Computed values

Compound; Symmetry; Case; Theory; Remark; Average volume per atom [Å³ per atom]; experiment
lithium barium orthosilicate; I4̄2m; -; rigid-ion Morse (force field); -; 12.4; Li2BaSiO4 (P63cm): volume = 12.55 Å³/atom (298 K, diffraction)
Nb₂VAu₉; P3̄m1; -; DFT-HSE06; doubtful; 17.9; -
Li₂MgGeTe₄; I4̄; -; DFT-PBEsol; -; 30.7; -
gadolinium orthogallate; R3̄c; -; DFT-HSE06; -; 11.2; -
KAuSe₂; P4/mbm; -; PET-OMat-S (machine-learned potential); -; 29.2; volume = 27.16 Å³/atom (diffraction)
SrP3; C2/m; -; DFT-r2SCAN; -; 22.6; -
MgRh2NiC; P4/mmm; -1.6% biaxial strain in the (110) plane; HISS; -; 11.8; -
InAl3Sb4; I-42m; -; PET-OMAD-S (machine-learned potential); -; 30.3; -
CaPdSn; P4/nmm; -; r2SCAN+rVV10; -; 24.1; -
Ag2Ga2GeO6; C2/m; -; DFT-r2SCAN; -; 12.6; -
HfNbMo₆; P4/mmm; -; SCAN; -; 16.2; -
TaWAl; Fmm2; -; DFT-r2SCAN; -; 16.4; -
CuAl₃P₂S₂; P4̄m2; -; PET-OMat-S (machine-learned potential); -; 19.8; -
MgAg2SiS4; I-4; -; DFT-HSE06; -; 21.8; -
MoV₄; P1̄; -; DFT-r2SCAN; -; 13.7; -
Sr₄YSc₇O₁₆; Pm; 2 GPa; DFT-PBEsol; -; 12.4; -